Calculated properties

With DD-r²SCANH, we obtain for N2O (Pnma) (+2.25% shear strain between [001] and [100]) a computed bandgap of 10.87 eV. Calculations on BaSrCa$_2$S$_8$ (P422) with r2SCAN meta-GGA yield a computed bandgap of 1.68 eV. With HSE06 hybrid DFT, we obtain for As$_2$STe$_2$ (R$\bar{3}$m) (in the Sc$_2$STe$_2$ lattice) a computed bandgap of 0.95 eV. Experimentally, unstrained Mo2GaC (P63/mmc) has a band gap of 0 eV (a metal, no gap). With GGA-PBEsol, we obtain for Mo$_2$GaC (P$\bar{6}$m2) (applied [1$\bar{1}$00]–[11$\bar{2}$0] shear of +1.5%) a computed bandgap of 0.00 eV. Calculations on Sr$_4$PSbICl (P$\bar{1}$) (P$\bar{1}$ configuration) with HSE06 hybrid DFT yield a computed bandgap of 1.99 eV. With HSE06 hybrid DFT, we obtain for PtMoSe$_3$Te (Pm) a computed bandgap of 0.00 eV. With TASK, we obtain for Hf$_4$Fe$_3$Ir (P4/mmm) a computed bandgap of 0.00 eV. Calculations on Ga$_4$Se$_3$S (P6$_3$mc) (pressure: 1.5 GPa) with rev-vdW-DF2 yield a computed bandgap of 0.83 eV. With optPBE-vdW, we obtain for Ti$_2$ZrSe$_5$Te (P3m1) ((0001) in-plane biaxial strain of +3%) a computed bandgap of 0.00 eV. Calculations on Hf$_2$V$_2$CN$_3$ (Cmmm) with MVS yield a computed bandgap of 0.00 eV. Calculations on Mo2Co (I4/mcm) (-2.25% uniaxial strain along [110], other dimensions held) with BEEF-vdW yield a computed bandgap of 0.00 eV. Calculations on Mg$_3$HfRh$_8$ (P3m1) with r2SCAN meta-GGA yield a computed bandgap of 0.00 eV. Calculations on Zn$_3$SeTe$_2$ (C222) ((001) in-plane biaxial strain of -1.5%) with HLE17 yield a computed bandgap of 0.97 eV. With GGA-PBEsol, we obtain for Bi$_2$Te$_3$O$_{10}$ (C2/c) ((001) in-plane biaxial strain of -1.5%) a computed bandgap of 2.23 eV. Calculations on Sr$_2$Pb$_4$O$_4$BrCl$_3$ (P1) with rMS-RPBEl yield a computed bandgap of 2.58 eV. With GGA-PBEsol, we obtain for CoNiAlSi$_2$ (Cm) a computed bandgap of 0.00 eV. Calculations on In$_3$Bi$_3$Se$_7$S (R3m) ((11$\bar{2}$0) in-plane biaxial strain of +2.25%) with HSE06 hybrid DFT yield a computed bandgap of 0.00 eV. Calculations on Mg$_3$Y$_2$Co$_2$ (Cmmm) with r²SCAN+rVV10 yield a computed bandgap of 0.00 eV. With r2SCAN meta-GGA, we obtain for TiSn3O8 (Immm) (-1% biaxial strain in the (001) plane) a computed bandgap of 2.59 eV. With GGA-PBEsol, we obtain for AgAl$_2$S$_4$ (P$\bar{4}$2m) ((001) in-plane biaxial strain of +1%) a computed bandgap of 0.00 eV. As measured, S (Fddd) at ambient pressure has a band gap of 2.5 eV. Calculations on elemental sulfur (S) (I4/mmm) (pressure: 1 GPa) with optB88-vdW yield a computed bandgap of 0.00 eV. With r²SCAN0, we obtain for Zr$_2$TiS$_3$Se$_3$ (R3) (+1% uniaxial strain parallel to [11$\bar{2}$0]) a computed bandgap of 1.90 eV. Calculations on Ta$_3$CoBi (P2$_1$/m) (in the Zr$_3$CoBi lattice) with GGA-PBEsol yield a computed bandgap of 0.00 eV. With evGW0@r²SCAN, we obtain for HfGeO4 (I41/a) a computed bandgap of 6.84 eV.